DFT results

Formula	Space group	System	Method	Result	experiment
C$_2$PTi$_4$Zn	#187	-	r2SCAN	atomic volume 13.2 Å³ per atom	-
BInN$_5$Sc$_3$	#44	-	TASK	computed electronic band gap 1.07 eV	-
Bi$_2$OS$_2$	#12	-	r2SCAN+rVV10	computed direct band gap 1.759 eV	Bi2OS2 (P4/nmm): optical gap = 0.99 eV (from a Tauc plot that assumes a direct transition, at an unstated temperature, by diffuse reflectance, on a powder)
CuGaW$_4$	#97	-	HSE06	B$_0$ 268 GPa	-
Al$_4$CuRh$_3$	#47	-	WC	E$_{form}$ -0.85 eV atom⁻¹	-
Mo$_3$S$_4$Se$_2$	#156	lattice parameters set to Zr$_3$S$_4$Se$_2$ values	PBEsol+SOC	density of states N(E) averaged over approximately E$_F$ ± 0.2 eV 1.295 states/eV per atom; highest spin moment of any atom 0.807 Bohr magnetons; largest magnitude of the atomic orbital moment μ$_L$ 0.067 Bohr magnetons	-
Li6Cl2I3Br	P1	-	r2SCAN	directional harmonic mean hole mass ⟨1/m$_h$*⟩⁻¹ 1.182 m₀; maximum phonon frequency at Γ (simulation cell) 366.3 1/cm; mixing energy relative to Li$_3$ClI$_2$ and Li$_3$ClBr$_2$ in the Imm2 structure 3.374 meV per atom	-
Li$_2$MnSe$_4$Sn	#82	-	PBEsol	atomic volume 24.8 Å³ per atom	-